Simulation summary

HgCu2I4 (P-42m, no. 111)
functional: r²SCANh
calculated band gap: 1.24 eV
lab value: HgCu2I4 (I-42m): band gap = 1.96 eV (film, optical measurement)

rocksalt SrTe (Fm-3m, no. 225), under uniaxial strain of -2% in the [001] direction
functional: GLLB-SC
calculated band gap: 3.21 eV
lab value: unstrained SrTe (Fm-3m): smallest direct gap = 3.6 eV (optical spectroscopy)